Simulation summary

* YAgIn₅ (P4/mmm): vdW-DF DOS within ~0.4 eV of E_F 0.422 states/eV per atom
* RbZn₄As₃ (P4/mmm), neutral rubidium vacancy defect (Vac_Rb), supercell size: 32 atoms, reference: pure elements: DFT (PBEsol) energy of formation 2.01 eV
* Ti₆CuTe₂ (P6̄2m): SevenNet-0 (machine-learned potential) formation enthalpy -0.40 eV/atom
* Ni₅SbGe₂S₈ (I4̄m2), far configuration: hybrid DFT (HSE06) (remark: doubtful: it includes the strain energy of another functional's geometry) pair interaction energy (negative = attractive) -0.175 eV
* Ti₄Nb₄Zn (I4/mmm), (1 0 0) slab, film thickness 4.7 Å: DFT (r2SCAN) calculated band gap E_g 0.00 eV
* Al6P5Sb (P3m1), Si substituting for P (site 5 of 5), 1 in 15: DFT (r2SCAN) energy of substitution 2.02 eV
* La₂IrAg (R3̄m), (112̄0) slab, film thickness 6.3 Å: SG4 calculated band gap E_g 0.00 eV
* NaInGe₂O₆ (C2/c), neutral sodium on the indium site (Na_In), 40-atom supercell: DFT (r2SCAN) calculated largest energy gap near the Fermi level 2.948 eV, calculated energy separation between the highest filled and lowest empty states 0.341 eV
* BaSe₂S (P4̄2₁m), (1 0 0) slab, film thickness 3.5 Å: HSE06+BSE binding energy of the lowest zero-momentum exciton 1.274 eV, lowest bright exciton energy 0.997 eV
* Ta₅Pd (P4/mmm): DFT (r2SCAN) a 3.298 Å, length of lattice vector c 9.658 Å, volumetric mass density 15.99 g/cm3, average nearest-neighbor distance ⟨d_NN⟩ 2.824 Å, minimum atomic pair distance r_min 2.815 Å
* LiCu₃TiTe₄ (P4̄3m), neutral lithium on the titanium site (Li_Ti), 36-atom supercell: DFT (LDA) calculated largest energy gap near the Fermi level 0.875 eV, calculated energy separation between the highest filled and lowest empty states 0.000 eV [observed: undoped LiCu3TiTe4 (P-43m): band gap = 1.34 eV (powder, diffuse reflectance)]
* NiAsO2 (P1), neutral Ni vacancy (next to 3 As and 2 O), 32-atom cell, from the pure elements: DFT (r2SCAN) (remark: not the ground state) energy of formation 1.03 eV